Simulation summary

monoclinic NiCuAl2 intermetallic (Cm), (010) surface plane, 4.4 Å slab / GGA-PBE / mean nearest-neighbor separation 2.465 angstrom / film thickness t from the outermost nuclear positions 3.035 angstrom / smallest interatomic separation 2.401 angstrom
tetragonal CoNi intermetallic (P4/mmm), (110) surface plane, 5.2 Å slab / MEAM (force field) / specific surface energy 2.00 J/m²
HfSnS3Se (P3m1), neutral S vacancy (site 1 of 3), 24-atom cell / GGA-PBE / computed largest energy gap near the Fermi level 0.644 eV / computed E_gap (HOMO-LUMO) 0.644 eV
hexagonal CoCu intermetallic (P-6m2), (11-20) surface plane, 7.4 Å slab / GGA-PBEsol / specific surface energy 2.31 J/m²
orthorhombic CdZn2S2Se (100) (Imm2), 8.0 Å slab / HSE06@PBE / computed E_gap 2.80 eV
orthorhombic PdSeS (100) (Pca21), 5.8 Å slab / HSE06 hybrid DFT / computed lowest direct band-gap energy E_dir 1.590 eV [experimental value: bulk PdSeS (alloy, Pbca): band gap = 0.65 eV]
cubic Ag (elemental silver) (Fm-3m) / GGA-PBE / electronic DOS in a window of about ±0.2 eV centered on the Fermi energy 0.275 states/eV per atom / mean carrier speed at the Fermi energy 13.90 10⁵ m/s
rhombohedral BiSbTe3 (R3m), two-dimensional crystal, layer count 2 / PBE+D3 / energy of cleavage 0.37 J/m²
rhombohedral Hg5Se2Te3 (R3m) / PET-OMAD-S (machine-learned potential) / elastic stiffness constant C44 10.26 GPa
PtPdSi2 (Pmn21), (100) surface, 3.6 Å film / PET-MAD-S 1.6 (machine-learned potential) / specific surface energy 1.28 J/m²
Cd4Se3S (P-43m), Br substituting for S, 1 in 4 / DFT-LDA (remark: doubtful: it includes the strain energy of another functional's geometry) / substitution energy 0.57 eV
tetragonal Ge5HfN8 (I-4), aluminum-for-germanium substitution (Al_{Ge}) (site 2 of 2), 1 out of 10 / HSEsol / computed largest energy gap near the Fermi level 2.907 eV / computed E_gap (HOMO-LUMO) 0.000 eV / total spin magnetic moment of the cell 1 μ_B / highest spin magnetic moment among all atomic sites 0.073 μ_B